Computed values

- monoclinic zirconia (P21/c): SCAN calculated minimum direct band gap 4.187 eV [measured: smallest direct gap 5.3 eV (monoclinic, electron energy loss spectroscopy)]
- YAlS3 (Imma): HSE06@PBE calculated minimum direct band gap 2.192 eV
- SrSnTi2O6 (Amm2): HSE calculated minimum direct band gap 3.092 eV
- galena (lead sulfide), +2.4% [001] uniaxial strain: r²SCAN calculated minimum direct band gap 0.722 eV [measured: unstrained PbS (rocksalt, Fm-3m): smallest direct gap 0.41 eV (300 K)]
- ordered Sn0.1Si0.4Ge0.5 (Cm), -2% [001] uniaxial strain: HSE06@PBE calculated minimum direct band gap 1.119 eV
- Sr2TiSnO6 (Fm-3m), biaxially strained by +2% in the (001) plane, cell otherwise fixed: revTPSS calculated minimum direct band gap 3.107 eV
- Li2InAlS4 (I-4): GGA-PBEsol calculated minimum direct band gap 2.890 eV
- wurtzite aluminum antimonide: WC calculated minimum direct band gap 0.884 eV [measured: AlSb (F-43m): smallest direct gap 2.3 eV]
- NaLaZr2O6 (P4/mmm): HSE06@PBE calculated minimum direct band gap 5.238 eV
- PbHfO2S (Pmm2), under 8 GPa pressure: HSE06@PBE calculated minimum direct band gap 1.830 eV
- ordered Sn0.125Si0.875C (R3m), biaxially strained by +3% in the (0001) plane, cell otherwise fixed: GGA-PBE calculated minimum direct band gap 2.432 eV
- zincblende Si0.5Ge0.5, biaxially strained by -0.8% in the (001) plane: GFN1-xTB (tight binding) calculated minimum direct band gap 1.843 eV